## SnPtS2Se2, 2D sheet, in-plane uniaxial ε = +1%, ⊥ shortest lattice translation
rev-vdW-DF2 results
hole effective mass mh* harmonically averaged over directions: 0.423 mₑ
strain energy: 0.868 meV per atom
in-plane uniaxial stress (+ tensile, − compressive): 0.699 N/m

## HfZrO4 in Pc, at 10 GPa
mBJ results
remark: doubtful
hole effective mass mh* harmonically averaged over directions: 1.899 mₑ

## CaSO4 in F-43m, cubic, under uniaxial strain of +1% in the [111] direction
r2SCAN results
remark: doubtful
hole effective mass mh* harmonically averaged over directions: 4.061 mₑ

## wurtzite InP
GLLB-SC results
hole effective mass mh* harmonically averaged over directions: 0.226 mₑ
experimental value: InP (P63mc): hole mass = 0.25 m_e (nanostructure, in the basal plane, magneto-photoluminescence up to 29 T)

## NiHfO3 in R3c, rhombohedral, with the lattice vectors of NiTiO3
PBEsol results
remark: doubtful
hole effective mass mh* harmonically averaged over directions: 3.665 mₑ

## GaAl2B3N6 in Cm, monoclinic, under uniaxial strain of +0.75% in the [010] direction
vdW-DF-C09 results
remark: doubtful
hole effective mass mh* harmonically averaged over directions: 0.787 mₑ

## InAl3N4 in P-6m2, hexagonal
vdW-DF-cx results
hole effective mass mh* harmonically averaged over directions: 0.547 mₑ

## Al4Se3S in P3m1, trigonal
LDA results
hole effective mass mh* harmonically averaged over directions: 0.431 mₑ